Simulation summary

Task: estimate the PBE result for Ag3Cu3N2 [P-4m2] (-1.5% uniaxial strain along [110]).
Answer: hole effective mass mh* harmonically averaged over directions 0.263 mₑ, strain energy 0.581 meV atom⁻¹ and applied uniaxial stress (σ > 0 for tension) -0.710 GPa

Task: estimate the PBEsol result for W3Pt2Si4 [C2/m].
Answer: atomic volume 14.3 Å³ per atom

Task: estimate the LAK result for cubic cesium lead tribromide (-0.75% biaxial strain in the (001) plane).
Answer: atomic volume 42.2 Å³ per atom
Experimentally, unstrained CsPbBr3 (Pm-3m) has a volume of 40.45 Å³/atom (diffraction).

Task: estimate the PBEsol result for Cd2AsCl [P3m1].
Answer: K0 30 GPa

Task: estimate the PET-OMAD-S (machine-learned potential) result for CdZn4Se5 [I-4m2] (-3% biaxial strain in the (100) plane).
Answer: atomic volume 22.7 Å³ per atom

Task: estimate the r2SCAN result for FePtPdNi [Pmmm] (+2% uniaxial strain along [001]).
Answer: DOS within ~0.2 eV of EF 0.633 states/eV per atom, mean carrier speed at the Fermi energy 3.726 10⁵ m/s, spin polarization P close to the Fermi level -60.38 % and largest atomic spin magnetic moment 3.457 Bohr magnetons

Q: What does PW91 give for a 2D sheet of WSSe (remark: doubtful)?
A: The E_vac − E_VBM is 5.13 eV.

Q: What does PBEsol give for Cu3NbSe2S2 [Cmm2]?
A: The hole effective mass mh* harmonically averaged over directions is 0.646 mₑ.

Task: estimate the rev-vdW-DF2 result for ordered Sn0.5Ge0.5S0.25Se0.5Te0.25 [Pm] (at 4.5 GPa).
Answer: maximum distance from Se to its first-shell neighbors 2.799 angstrom and volume strain εV -10.47 %

Q: What does r2SCAN give for TiWSi4 [Amm2] (-1.2% uniaxial strain along [001])?
A: The unit cell dimension a is 3.866 angstrom, the unit-cell edge length b is 3.376 angstrom, the unit-cell edge length c is 12.74 angstrom, the ρ_calc is 6.873 g cm⁻³, the mean nearest-neighbour distance is 2.550 angstrom and the shortest center-to-vertex distance in the Ti coordination polyhedron is 2.621 angstrom.

Q: What does PET-OMat-S (machine-learned potential) give for CuPt-ordered GaAlAs2 [R3m]?
A: The atomic volume is 23.7 Å³ per atom.

Task: estimate the PET-OMAD-S (machine-learned potential) result for Ti4B3C [Pm].
Answer: formation energy -0.87 eV per atom

Task: estimate the revPBE result for TaMo [Pm-3m] (+1% biaxial strain in the (111) plane).
Answer: DOS within ~0.2 eV of EF 0.667 states/eV per atom, mean carrier speed at the Fermi energy 7.135 10⁵ m/s, strain energy 3.027 meV atom⁻¹ and mean biaxial stress (tension positive) 2.786 GPa

Task: estimate the PBEsol result for MgYLuO4 [I4mm].
Answer: atomic volume 11.5 Å³ per atom

Task: estimate the PBEsol result for Ni4MnCu3 [I4/mmm].
Answer: calculated bandgap 0.00 eV

Task: estimate the rigid-ion Morse (force field) result for Mg5ZnO6 [Cmmm] (-0.5% biaxial strain in the (001) plane).
Answer: atomic volume 9.4 Å³ per atom

Q: What does PBEsol give for ordered NiGe0.25Si0.75 [P21] (at 10 GPa)?
A: The DOS within ~0.4 eV of EF is 0.372 states/eV per atom.

Q: What does LDA give for BaSnCO [P3m1] (at 2 GPa)?
A: The calculated min. direct gap is 0.661 eV.

Q: What does optB86b-vdW give for rocksalt titanium mononitride (-1.5% biaxial strain in the (001) plane)?
A: The atomic volume is 9.2 Å³ per atom.
As measured, unstrained TiN (Fm-3m) has a volume of 9.51 Å³/atom (diffraction).

Q: What does PBEsol give for CoFe3 [P4/mmm] (-1.5% biaxial strain in the (001) plane)?
A: The strain component in the direction normal to (001) is 1.784 %.

Task: estimate the PET-OMat-S (machine-learned potential) result for strontium manganite (SrMnO3) [P63/mmc].
Answer: atomic volume 13.0 Å³ per atom

Q: What does CHGNet 0.3.0 (machine-learned potential) give for LaBiAl2O6 [I-42m] (+1.5% biaxial strain in the (001) plane, other dimensions held)?
A: The strain energy is 5.605 meV atom⁻¹ and the mean biaxial stress (tension positive) is 5.221 GPa.

Task: estimate the r2SCAN result for TiIrBr6 [C2/c] (remark: doubtful: it includes the strain energy of another functional's geometry).
Answer: energy relative to the C2 ordering -10.05 meV atom⁻¹

Q: What does PBE+D3(BJ) give for ZrI4 [C2/c] (-2.25% biaxial strain in the (001) plane)?
A: The calculated min. direct gap is 1.631 eV.

Q: What does r2SCAN give for Y3AlO6 [R3] (remark: doubtful: it includes the strain energy of another functional's geometry)?
A: The formation energy is -3.67 eV per atom.

Q: What does PBE give for FeNi5O6 [C2/m] (-1% biaxial strain in the (001) plane) (remark: not the ground state)?
A: The unit cell dimension a is 15.42 angstrom, the unit-cell edge length b is 2.967 angstrom, the unit-cell edge length c is 5.241 angstrom, the ρ_calc is 6.498 g cm⁻³, the mean nearest-neighbour distance is 2.090 angstrom and the shortest center-to-vertex distance in the Fe coordination polyhedron is 2.071 angstrom.

Task: estimate the PBE0 result for 3C-SiC [F-43m] (+2.4% uniaxial strain along [001]).
Answer: calculated bandgap 2.90 eV
When unstrained SiC (3C, zincblende, F-43m) is measured, the band gap is 2.4 eV (298 K).

Task: estimate the WC result for Fe2Ni [P-3m1].
Answer: magnetic moment 1.91 μB/atom

Q: What does PBE give for BiIn2GaO6 [R3]?
A: The minimum optical phonon frequency ω_min at the Γ point (imaginary modes negative) is 102.6 cm⁻¹.

Q: What does GW (G0W0 from PBEsol) give for carobbiite (potassium fluoride)?
A: The calculated bandgap is 9.88 eV.
When it is measured, the band gap is 10.8 eV (rock salt, mostly low-temperature values).

Task: estimate the HSE06@PBE result for ordered BiSbS1.5Te1.5 [Cm].
Answer: calculated bandgap 0.84 eV

Task: estimate the LAK result for ordered Si0.5Ge0.5 [Cm] (remark: doubtful: it includes the strain energy of another functional's geometry).
Answer: energy relative to the Pmma ordering 0.277 meV atom⁻¹